Compound	Symmetry	Case	Method	Remark	Result	expt.
FeRh3Be16Al4	P3m1	-	r²SCAN	-	computed bandgap energy 0.00 eV	-
Ca3Hg3Sb4	Cmc2_1	-	HSE	-	computed bandgap energy 0.00 eV	-
HgZnGa4O8	F-43m	temperature: 300, bands: hse06, carriers: electrons, doping: 19	strained cells' levels (r2SCAN, without spin-orbit coupling)	-	electron DP constant 6.4 eV	-
Cs8Ag3(10-13)	P-3m1	-	r²SCAN	perhaps lowered by a distortion	surface energy per unit area 0.09 J/m^2	-
Fe3Co2Ir3	P4/mmm	-	r²SCAN	-	shear modulus 124 GPa; modulus of elasticity 320 GPa	-
Tl2PbVO4	P2_1/m	-	r2SCAN+U	-	volume 21.8 A^3/atom	-
Ba3Sn2SbO9	P-3m1	-	r²SCAN	-	incompressibility 151 GPa	-
CuTa3O8	P2_1/c	-	r2SCANh	-	ion-clamped dielectric constant 5.60; lowest Γ-point optical vibrational wavenumber 41 cm-1; wavenumber of the highest vibrational mode at the Brillouin zone center with TO–LO splitting 924 cm-1	-
GaAl3O6	R3	-	HSE	-	computed smallest direct gap 6.91 eV	GaAl3O6 (alloy, R-3c): band gap 7.88 eV (film, XPS energy-loss onset)
Au2PbP2	Cmcm	-	r2SCAN+rVV10	-	incompressibility 98 GPa	-
cinnabar-type HgSe	P3121	-	r²SCAN	-	shear modulus 11 GPa; modulus of elasticity 26 GPa	HgSe (F-43m): shear modulus 14.8 GPa (isotropic average of measured elastic constants)
LiMg2InSb4	Pc	-	HSE	-	computed smallest direct gap 0.84 eV	-
Sm7Mo7O30	R-3	temperature: 300	Boltzmann equation in r2SCAN+U	without scattering by spins	mean phonon thermal conductivity κph at 300 K calculated using r2SCAN with a Hubbard U correction 1.69 W/mK; minimum over directions of the lattice thermal conductivity κl at 300 K from Boltzmann transport using r2SCAN with a Hubbard U correction 1.64 W/mK; lattice thermal conductivity anisotropy κ_max/κ_min at 300 K (r2SCAN+U, BTE) 1.04	-
Tl4GaSi3Te9	R-3m	-	HSE	-	computed bandgap energy 0.73 eV	-
Ba2HgTaO6	Fm-3m	-	r2SCAN+rVV10	-	transport spin polarization (negative if minority spins dominate) 0.00 %; rms Fermi velocity 4.72 10⁵ m/s; lowest intraband plasma frequency over all polarization directions 3.37 eV; electron mean free path–resistivity product λρ_0 20.6 10⁻¹⁶ Ω m²; ρλ along the best axis 20.6 10⁻¹⁶ Ω m²; resistivity times electron mean free path along the axis where the product is largest 20.6 10⁻¹⁶ Ω m²	-
Pd5BH4	C2/m	-	isotropic Eliashberg theory in r2SCAN	-	isotropic Eliashberg Tc (r2SCAN) 1.1 K	-
VP2	C2/m	-	r²SCAN	-	calculated density 4.59 g/cc; ΔE vs. competing phases -4 meV per atom; cohesive energy of the solid 4.47 eV per atom; electronic DOS g(EF) 0.11 per eV per atom	density 4.557 g/cm³ (X-ray)
MgCu2Ge	P63/mmc	-	r²SCAN	-	formation enthalpy -0.10 eV per atom	-
β-SiB3	-	-	r2SCAN+rVV10	-	calculated density 2.47 g/cc; cohesive energy of the solid 5.97 eV per atom	density 2.52 g/cm³ (orthorhombic)
BeAlAsTe	R3m	temperature: 300, grain: 20	Boltzmann equation in PET-MAD, on a structure that the potential relaxed and DFT didn't	-	κC/(κP + κC) at 300 K (phonon BTE, ML potential) 0.21 %; proportion of heat-carrying phonon scattering due to 4-phonon interactions at 300 K (Peierls-Boltzmann equation, machine-learning force field) 10.9 %; phonon mean free path at 50% cumulative lattice thermal conductivity at 300 K (BTE, machine-learning potential) 183.3 nm; BTE-calculated a-axis lattice thermal conductivity κL at T = 300 K using a machine learning potential (MLP) 58.09 W/mK; BTE-calculated LTC along the b axis at 300 K using a machine-learning force field (MLFF) 58.09 W/mK; lattice thermal conductivity κL in the c direction at 300 K from the phonon BTE with a machine learning interatomic potential 46.90 W/mK	-
ThWO5	P-1	-	r2SCANh	-	static εr 29.7	-
NdSe2	P2_1/c	-	r2SCAN+rVV10	-	incompressibility 74 GPa	-
ZnW2O6	P2_1/c	-	r²SCAN	-	computed bandgap energy 0.91 eV	-
Ga4As3P	P-43m	-	r²SCAN	-	r2SCAN Boltzmann-transport lattice thermal conductivity κl along the best-conducting direction at 300 K 38.24 W/mK	-